| Crystal | Space group | Method | Mean atomic volume [Å^3/atom] | expt. |
|---|---|---|---|---|
| AlB2-type Si2Y | - | r2SCAN | 19.1 | volume = 17.53 Å³/atom (diffraction) |
| AuSbTe3 | No. 160 | r2SCAN+D4 | 27.9 | - |
| BPt2 | No. 136 | HSE06 | 13.2 | - |
| Mn3Rb2Te4 | No. 72 | r2SCAN+rVV10 | 32.8 | - |
| Cs4Nb7O42Ti4TlZr7 | No. 1 | r2SCANh | 17.1 | - |
| B4BaHf2O12Pb | No. 148 | r2SCAN | 12.7 | - |
| Mn2NaO12Pb2V3 | No. 15 | r2SCAN+U | 13.6 | - |
| AgBaDyTe3 | No. 63 | r2SCAN+rVV10 | 31.9 | - |
| As2Cs2Ni | No. 63 | r2SCAN | 32.4 | - |
| Ag2AuIrS4 | No. 55 | HSE06 | 19.9 | - |
| AlIrOsSi3 | No. 41 | r2SCAN | 14.5 | - |
| GeO2 | P-31m | HSE06 | 9.1 | GeO2 (P42/mnm): volume = 9.26 Å³/atom (diffraction) |
| IrSiP | Pmn21 | r2SCAN | 15.2 | - |
| NpO4Th | No. 123 | r2SCAN+U | 14.0 | - |
| ordered In0.25Al0.75Bi | No. 121 | r2SCAN | 33.7 | - |
| BaPd5Sb4 | No. 85 | r2SCAN | 24.3 | - |
| SrCu4Zn2 | P21/c | r2SCAN | 15.8 | - |
| AgBS2 | No. 122 | r2SCAN+rVV10 | 15.9 | - |
| NaMg5CdInO8 | Immm | r2SCAN | 10.5 | - |
| B20 CoSi | No. 198 | r2SCAN | 10.5 | - |
| AlBS3 | No. 9 | r2SCAN | 19.6 | - |
| LuMgHf2N4 | Imma | r2SCAN | 11.8 | - |
| BiCoMnO5 | Pbam | r2SCAN+U | 11.4 | - |
| Li3Sc4Ni4Zn3Sb7 | R3 | HSE06 | 19.4 | - |